B2TeS2 in Cmcm was studied in r2SCAN+rVV10, where its energy of formation equals -0.12 eV per atom. Fe5 O8 in P2_1/c, #14 was studied in r2SCAN+U, where its energy of formation equals -1.56 eV per atom. Within r2SCAN+rVV10, Au2 Cu1 Ge1 P2 in Cc, #9 is found to have an energy of formation of 0.03 eV per atom. Ba6Si in Cmcm was studied in r2SCAN, where its energy of formation equals -0.15 eV per atom. Within r2SCAN+U+rVV10, As1 Co1 Cu1 O5 in P-1, #2 is found to have an energy of formation of -1.18 eV per atom. Within r2SCAN+rVV10, S5 Si1 Ti2 in P1, #1 is found to have an energy of formation of -1.29 eV per atom. LaSc3InN5 in P1 was studied in r2SCAN, where its energy of formation equals -1.56 eV per atom. yttrium borate in R-3c, #167 was studied in r2SCAN, where its energy of formation equals -3.35 eV per atom. Ga2V4O9 in C2/c was studied in r2SCAN+U, where its energy of formation equals -2.38 eV per atom. Within r2SCAN, BaHf2O5 in C2/m is found to have an energy of formation of -3.67 eV per atom. rock-salt scandium antimonide was studied in PBEsol, where its energy of formation equals -0.99 eV per atom. Experimentally, it has a formation enthalpy of -224 kJ/mol (298 K, direct synthesis calorimetry). PtHg3 in Cmmm was studied in r2SCAN, where its energy of formation equals -0.03 eV per atom. O2 Sn1 V1 in P2_1/c, #14 was studied in r2SCAN+U+rVV10, where its energy of formation equals -1.88 eV per atom. Within r2SCAN, Sc2Ag3 in I4/mmm is found to have an energy of formation of -0.26 eV per atom. Be3 Si3 Ti1 Zr2 in P-62m, #189 was studied in r2SCAN, where its energy of formation equals -0.68 eV per atom. CsTiF5 in Pnma was studied in r2SCAN+rVV10, where its energy of formation equals -3.65 eV per atom.